Simulation summary

Task: estimate the PET-OMat-S (machine-learned potential) result for CrCu2 in I4/mmm.
Answer: shear modulus (Hill average) 38.81 GPa, Young's modulus (Hill average) 104.5 GPa, highest zone-centre vibration of the computed cell 240.3 cm⁻¹ and Poisson's ratio (Hill average) 0.346

Q: What does rVV10 give for C4H11NO2 in P21/c (under 3 GPa pressure)?
A: The mean electron effective mass is 1.20 m_e.

Task: estimate the PBEsol result for MnAs2O6 in P-31m (on the lattice of MnSb2O6).
Answer: calculated band gap 0.00 eV

Q: What does HISS give for SrRuTeO6 in P312?
A: The net magnetic moment is 0.22 μB/atom.

Experiment gives Y3CoGaS7 (P63) a = 9.547 Å (powder XRD).
Q: What does PBEsol give for Y3CoGaS7 in P63?
A: The density is 4.453 g/cm³, the mean distance to the nearest neighbour is 2.394 Å, the lattice constant a is 9.380 Å, the lattice constant c is 6.066 Å and the mean distance from the Ga site to its 4 nearest neighbours is 2.249 Å.

Task: estimate the PBEsol result for an atomically thin sheet of PbFBr (same cell size and shape as PbFI).
Answer: mean electron effective mass 0.47 m_e

Q: What does r2SCAN+rVV10+SOC give for La2Cu2AlInGa4 in Pmm2?
A: The density of states within about 0.2 eV of the Fermi level is 0.263 states/eV per atom.

In experiments on unstrained YCo2 (amorphous), the saturation moment per atom is 1.07 μB (per Co atom, extrapolated to 0 K).
Q: What does PBEsol give for cubic Laves phase YCo2 in Fd-3m (-1.6% biaxial strain in the (111) plane)?
A: The net magnetic moment is 0.49 μB/atom.

Q: What does r2SCAN give for MoWPt4 in C2/m (-1.6% biaxial strain in the (100) plane)?
A: The density of states within about 0.2 eV of the Fermi level is 0.531 states/eV per atom, the energy relative to the unstrained cell is 15.95 meV/atom and the mean in-plane stress, positive in tension is -10.93 GPa.

Q: What does PBEsol give for HfZrCu2Ga2 in P-6m2 (P-6m2 order with 75% unlike pairs)?
A: The volume is 15.9 Å³/atom.

Q: What does MACE-MPA-0 (machine-learned potential) give for YPd2Mg3 in P6/mmm?
A: The bulk modulus is 63 GPa.

Task: estimate the optPBE-vdW result for Fe3CoPt2Ni2 in Pmmm.
Answer: net magnetic moment 1.47 μB/atom

Q: What does PBEsol give for HgTe in P63/mmc (at 2 GPa)?
A: The density of states within about 0.2 eV of the Fermi level is 0.498 states/eV per atom and the mean Fermi velocity is 3.801 10⁵ m/s.

Task: estimate the EAM (force field) result for Ti4Mo in I4/m (+1% uniaxial strain along [100]).
Answer: volume 17.3 Å³/atom

Task: estimate the RS-DDH result for SeF6 in Im-3m (under 6 GPa pressure).
Answer: calculated smallest direct gap 10.24 eV

Experimentally, C8H12 (C2/c) has a volume of 7.89 Å³/atom (133 K, diffraction).
Q: What does r2SCAN+D3(BJ) give for C8H12 in C2/c?
A: The volume is 8.0 Å³/atom.

Task: estimate the HSE06 result for CuAgBiF8 in Cm (-2.25% [100] uniaxial strain, lateral dimensions fixed).
Answer: net magnetic moment 0.09 μB/atom

Q: What does SevenNet-0 (machine-learned potential) give for Mg2LaSbO6 in R3?
A: The elastic constant C44 is 55.22 GPa, the Poisson's ratio (Hill average) is 0.294, the longitudinal speed of sound in a polycrystal is 6.031 km/s, the transverse speed of sound in a polycrystal is 3.259 km/s and the elastic Debye temperature is 464.2 K.

Q: What does OFR2 give for Al5PSb4 in R3m (+1% biaxial strain in the (0001) plane)?
A: The calculated smallest direct gap is 0.427 eV.

Task: estimate the LDA result for PbFe2Cl6 in P-31m.
Answer: net magnetic moment 0.89 μB/atom

Task: estimate the BLYP result for La2CuIrAs2O2 in P-4m2.
Answer: density of states within about 0.2 eV of the Fermi level 0.429 states/eV per atom

Q: What does HSE06 give for Ta3NbO10 in Cm (+0.8% equibiaxial strain in (001))?
A: The calculated band gap is 3.28 eV.

Q: What does PET-OMAD-S (machine-learned potential) give for ZrRhAl5 in P4/mmm?
A: The formation energy is -0.63 eV/atom.

Q: What does PBEsol give for VFe2Pt2 in C2/m ([010] axis strained uniaxially by -2%) (remark: doubtful)?
A: The density of states within about 0.2 eV of the Fermi level is 1.019 states/eV per atom, the spin polarisation near the Fermi level is -29.73 %, the largest spin moment on one atom is 2.519 μB, the energy relative to the unstrained cell is 2.197 meV/atom and the uniaxial stress, positive in tension is -2.619 GPa.